First-principles data

Compound, Symmetry, System, experimental value, Theory, Remark, Result
cohenite (Fe₃C), -, under uniaxial strain of +2% in the [001] direction, -, LDA, -, density of electronic states g(E) within roughly 0.4 eV on either side of the Fermi level 0.811 states/eV per atom; DOS spin polarization near EF -31.17 %; maximum local spin moment 2.089 μB
ordered Ba₀.₇₅Sr₀.₂₅Si₂, "Cmmm, No. 65", (001) in-plane biaxial strain of +1.6%, -, PBEsol, -, lattice parameter a 8.461 Å; lattice parameter b 9.971 Å; c 6.929 Å; density ρ 4.115 g cm⁻³; mean nearest-neighbor separation 2.705 Å; shortest bond length from Sr to its first coordination sphere 3.341 Å
Cr₂O₃, "R3̄c, No. 167", under uniaxial strain of -2.25% in the [0001] direction, unstrained Cr2O3 (R-3c): volume 9.64 Å³/atom (diffraction), PBEsol, -, average volume per atom 9.3 Å^3/atom
ordered Sc₀.₇₅Ga₀.₂₅N, "Pm, No. 6", -, -, PET-MAD-S 1.6 (machine-learned potential), -, lowest zone-center optical phonon frequency (negative if imaginary) 95.62 1/cm
Zn₂CdMg₂Te₅, "Imm2, No. 44", "(010) biaxial strain, ε∥ = +1.5%, ε⊥ = 0", -, PBE0+D3(BJ)-ATM, -, computed minimum direct energy gap 2.770 eV
ordered Sn₀.₂₅Ge₀.₇₅, "P3̄m1, No. 164", (0001) in-plane biaxial strain of +3%, -, PBEsol, -, strain component in the direction normal to (0001) -1.083 %
Sn₃SSe₅, -, nanosheet, -, RPBE, doubtful, ionization energy 6.03 eV
ordered Ga₀.₅Al₀.₅Sb, "P3m1, No. 156", -, -, HSE06@PBE, -, computed band gap 0.73 eV
w-BN, -, (101̄0) in-plane biaxial strain of -1%, -, PET-OMat-S (machine-learned potential), -, strain energy per atom 3.756 meV per atom; avg. in-plane stress (+ = tension) -10.35 GPa
ScTiInC, P-6m2, +1.8% shear strain between [0001] and [11-20], -, PBEsol, -, density of electronic states g(E) within roughly 0.2 eV on either side of the Fermi level 0.622 states/eV per atom; strain energy per atom 0.978 meV per atom; tangential stress 1.058 GPa
Al₂MgCGe, "P3m1, No. 156", -, -, WC, doubtful: it includes the strain energy of another functional's geometry, ΔHf 0.14 eV per atom
Co₂IrRu, "P4/mmm, No. 123", -, -, PBE, -, density of electronic states g(E) within roughly 0.2 eV on either side of the Fermi level 1.242 states/eV per atom; average Fermi velocity 4.064 10⁵ m/s; DOS spin polarization near EF -0.35 %; maximum local spin moment 0.772 μB
AlGaNP, "P3m1, No. 156", under 6 GPa pressure, -, PBEsol0, "doubtful: the run may have ended in a false, metastable or unconverged electronic or spin state", computed minimum direct energy gap 0.822 eV
NbTaK₂O₆, "P4/mmm, No. 123", under uniaxial strain of -2.4% in the [001] direction, -, PBE, -, strain energy per atom 9.532 meV per atom; uniaxial stress (tension positive) -10.14 GPa
CoBiSb, P21/c, -, -, PBE, -, maximum local spin moment 0.000 μB
Ga4TeSe2S, P3m1, P3m1 order with 12% unlike pairs, -, MACE-MPA-0+D3(BJ) (machine-learned potential), -, arithmetic mean of the Voigt and Reuss shear moduli 17.66 GPa; VRH-averaged elastic modulus E 44.58 GPa; elastic stiffness c11 73.07 GPa; elastic stiffness c12 22.06 GPa; elastic stiffness c13 14.22 GPa; elastic stiffness c33 44.67 GPa
SiC, "P3m1, No. 156", (101̄0) in-plane biaxial strain of -1.2%, -, PET-MAD-S 1.6 (machine-learned potential), -, strain energy per atom 4.972 meV per atom; avg. in-plane stress (+ = tension) -6.412 GPa
ZrMoSiGe, Pmmm, -, -, PBEsol, -, density of electronic states g(E) within roughly 0.2 eV on either side of the Fermi level 0.556 states/eV per atom; average Fermi velocity 5.462 10⁵ m/s
chlorargyrite (AgCl), -, -, melting point 455 °C (face centered cubic), r2SCAN, -, orientationally averaged effective hole mass (harmonic average) 0.713 m0; Tm 508.2 K
ordered Sc₀.₂₅Al₀.₇₅N, "Pm3̄m, No. 221", "uniaxial [110] strain of +3%, laterally clamped", -, PBEsol, without LO-TO splitting, top zone-centre optical mode 695 1/cm
FeMnCaP₂, "I4̄m2, No. 119", (001) in-plane biaxial strain of -2%, -, PET-OMat-S (machine-learned potential), -, average volume per atom 14.4 Å^3/atom
ordered Hf₀.₂₅Ti₀.₇₅O₂, "P2, No. 3", (001) in-plane biaxial strain of +2.25%, -, r²SCAN0, -, computed minimum direct energy gap 5.261 eV
B₃AlIn₂N₆, "P31m, No. 157", -, -, PBEsol, -, ΔHf -0.28 eV per atom
ordered Ga₀.₅Al₀.₅P, "P3m1, No. 156", under uniaxial strain of +0.8% in the [0001] direction, -, r2SCAN, -, orientationally averaged effective hole mass (harmonic average) 0.340 m0